DFT results

When LiCaP (Pnma) is calculated with DFT (PBE), the magnetic moment is 0.0 μB/atom. When MnTiF6 (Fm-3m) is calculated with r2SCAN+U, the calculated lowest direct bandgap is 2.86 eV. We ran DFT (r2SCAN) on Cu$_{2}$Co(CN)$_{3}$ (Cmc2$_{1}$) and found that its magnetic moment is 0.0 μB/atom. We ran DFT (r2SCAN) on CuNi(OH)$_{2}$F$_{2}$ (Fdd2) and found that its calculated bandgap is 0.8 eV. When Sc6NiTe2 (P-62m) is calculated with DFT (r2SCAN), the ΔH$_{f}$ is -0.7 eV/atom. We ran DFT (PBE) on Pr$_{4}$O$_{4}$Se$_{3}$ (Amm2) (remark: 4f moments left out) and found that its magnetic moment is 0.0 μB/atom. We ran r2SCAN+U on Cr$_{2}$Ta$_{4}$O$_{13}$ (C2/m) and found that its crystallographic density D$_{x}$ is 6.95 g cm⁻³ and its energy above the convex hull of competing phases is 22 meV per atom. When Cr3O5 (C2/c) is calculated with DFT (r2SCAN), the V/N is 10 Å³ per atom. We ran r2SCAN+U, with Eu²⁺ and U = 5 eV on Eu2WO2N2 (I4/mmm) (U: 5, valence: 2) and found that its electronic band gap from Hubbard-corrected r2SCAN with 4f states included is 0.00 eV. We ran HSEsol on Cs$_{2}$PbF$_{6}$ (P-31m) and found that its calculated bandgap is 6.0 eV. When Rb$_{2}$V$_{4}$O$_{9}$ (C2) is calculated with DFT (r2SCAN), the magnetic moment is 0.0 μB/atom. When BaSb$_{2}$O$_{6}$ (P-31m) is calculated with r2SCAN+rVV10, the bulk elastic modulus is 100 GPa. We ran r2SCAN+rVV10 on MgRh$_{2}$As (Fm-3m) and found that its crystallographic density D$_{x}$ is 8.92 g cm⁻³, its cohesive energy is 4.56 eV/atom and its electronic density of states at the Fermi level N(E$_{F}$) is 0.383 per eV per atom. We ran DFT (r2SCAN) on Ca$_{3}$Sb$_{2}$ (I-43d) and found that its ΔH$_{f}$ is -1.1 eV/atom. In the lab, Ca3Sb2 (phase not stated) shows a formation enthalpy of -174 kcal/mol (298 K). We ran DFT (r2SCAN) on Mg3Mo2B6 (Cmmm) and found that its ΔH$_{f}$ is -0.2 eV/atom. When Li$_{11}$Co$_{2}$N$_{7}$ (P1) is calculated with DFT (r2SCAN), the ΔH$_{f}$ is -0.4 eV/atom. When CdScRe$_{3}$N$_{6}$ (R3) is calculated with DFT (PBE), the magnetic moment is 0.0 μB/atom. We ran PBEsol+DMFT at 600 K with U = 4 eV on MnMoCl$_{6}$ (P1) (u: 4.0, double counting: following, kelvin: 600) and found that its share of the density of states projected onto magnetic ions at the poorer gap edge in dynamical mean-field theory (0 if there is no gap or a wide band sets it) is 0.0 %. We ran DFT (r2SCAN) on tetragonal Ba$_{2}$YCu$_{3}$O$_{6}$ and found that its V/N is 15 Å³ per atom. When it is measured, the volume is 14.75 Å³/atom (diffraction). When FeBe$_{3}$ (P6$_{3}$/mmc) (no spin) is calculated with DFT (r2SCAN), the ΔH$_{f}$ is 0.0 eV/atom. When ordered LaTe$_{0.5}$S$_{1.5}$ (Pma2) is calculated with r2SCAN+rVV10, the crystallographic density D$_{x}$ is 5.56 g cm⁻³, the energy above the convex hull of competing phases is 78 meV per atom, the cohesive energy is 5.40 eV/atom and the electronic density of states at the Fermi level N(E$_{F}$) is 0.08 per eV per atom. We ran DFT (r2SCAN) on Fe6ZnGa (Fm-3m) and found that its ΔH$_{f}$ is -0.1 eV/atom. When WS$_{2}$ (R-3m) is calculated with r2SCAN+rVV10, the V/N is 19 Å³ per atom. When WS2 (R3m) is measured, the volume is 17.74 Å³/atom (diffraction). When Ac2ZnNiO5 (Ima2) is calculated with r2SCAN+U, the ΔH$_{f}$ is -2.7 eV/atom. We ran r2SCAN+rVV10 on KYCdO$_{3}$ (Cmcm) and found that its magnetic moment is 0.0 μB/atom. When PbSnO$_{2}$ (Imma) is calculated with r2SCAN+rVV10, the ΔH$_{f}$ is -1.4 eV/atom. We ran a test of r2SCAN+U's magnetic order (no splitting calculated) on Mn$_{5}$H$_{2}$F$_{8}$ (Pmn2$_{1}$) and found that its average altermagnetic splitting ⟨ΔE⟩ from HSE06 is 0.000 eV. We ran r2SCAN+U on CuSc$_{2}$TiO$_{6}$ (P2$_{1}$/c) and found that its crystallographic density D$_{x}$ is 4.78 g cm⁻³ and its energy above the convex hull of competing phases is 60 meV per atom. We ran PBEsol, harmonic on Ac$_{3}$NS$_{3}$ (R3c) and found that its lowest zone-centre optic phonon wavenumber calculated with PBEsol (negative when imaginary) is 56 cm-1, its ω$_{max}$(Γ) (PBEsol, no NAC) is 480 cm-1, its lowest phonon frequency at cell-doubling q-points (PBEsol, negative if imaginary) is 34 cm-1, its largest imaginary phonon frequency from PBEsol (shown as negative, 0 if none) is 0 cm-1, its maximum lattice vibrational frequency at the PBEsol level is 538 cm-1 and its mean vibrational frequency calculated with the PBEsol functional is 182 cm-1. We ran DFT (PBE) on double perovskite La$_{2}$MgTiO$_{6}$ and found that its ΔH$_{f}$ is -3.2 eV/atom. When NaSrAs (P-62m) is calculated with DFT (PBE), the V/N is 28 Å³ per atom. When it is measured, the volume is 27.04 Å³/atom (diffraction). We ran DFT (r2SCAN) on Na$_{2}$FeAgAs$_{2}$ (P-4m2) and found that its ΔH$_{f}$ is -0.3 eV/atom.